Calculated properties

crystal	symmetry	system	method	remark	result	experiment
Cs2(H3PO4)(SeO4)	P21/c	-	r²SCAN	-	shear modulus 7 GPa; Young's modulus E 19 GPa	-
LaCuSiTe₄	Pnn2	-	r2SCAN+rVV10	-	net magnetization 0.00 Bohr magnetons per atom	-
SrWBS₅	P1̄	-	r²SCAN	-	calculated density 4.08 g cm⁻³; energy relative to competing phases 58 meV per atom; cohesive energy 4.92 eV/atom	-
intermetallic NiPt	Pmma	-	r²SCAN	-	formation energy per atom -0.11 eV/atom	NiPt (P4/mmm): formation enthalpy -19 kJ/mol (298 K, calorimetry)
InSnTe (indium tin telluride)	R3̄m	(0001) surface	r2SCAN+rVV10	-	IP 4.92 eV	-
PtTi₂O₆ (platinum titanium oxide)	P2/m	-	r²SCAN	-	calculated density 6.77 g cm⁻³; energy relative to competing phases 19 meV per atom; cohesive energy 5.97 eV/atom	-
antimony arsenide	Pmna	-	r2SCAN+rVV10	-	net magnetization 0.00 Bohr magnetons per atom	-
IrMo₃Te₅ (iridium molybdenum telluride)	P1̄	no spin	r2SCAN+rVV10	-	mean atomic volume 27.3 Å³/atom	-
HgSn₂As₂ (mercury tin arsenide)	P3̄m1	-	r2SCAN+rVV10	-	net magnetization 0.00 Bohr magnetons per atom	-
Na₃LiFe₄O₁₂ (sodium lithium iron oxide)	R3̄	-	r²SCAN	-	net magnetization 0.00 Bohr magnetons per atom	-
CoIr7	Fm-3m	-	PBEsol+DMFT at 600 K with a fixed double counting, paramagnetic	-	paramagnetic DMFT band gap 0.0 eV; mass renormalisation factor within DMFT 1.25; γ_DMFT per f.u. 35.2 mJ/(mol K²); maximum DMFT instantaneous local moment √⟨m_z²⟩ 1.60 μB; largest PM-state long-lived site magnetic moment along one axis calculated with DMFT 0.70 μB	-
Rb₂LiSc₃S₆ (rubidium lithium scandium sulfide)	R3̄m	-	HSE06	-	calculated electronic band gap 2.62 eV	-
LaFeAlGe2	P3m1	-	r²SCAN	-	calculated density 5.61 g cm⁻³; energy relative to competing phases 159 meV per atom; cohesive energy 4.39 eV/atom; density of states at the Fermi level 0.34 per eV per atom	-
VWN₃ (vanadium tungsten nitride)	Fddd	-	r²SCAN	the magnetic order is undecided	net magnetization 0.03 Bohr magnetons per atom	-
ScCoPd2	P4/mmm	(100) surface	PBEsol	-	γ_surf 2.03 J/m^2	-
La₂MgNiO₅ (lanthanum magnesium nickel oxide)	P2₁/m	-	r2SCAN+U	-	maximum on-site magnetic moment 1.66 μB; saturation magnetic polarisation J_s 0.00 T; ferromagnetic stabilization energy relative to the lowest competing magnetic order -82.1 meV per magnetic atom	-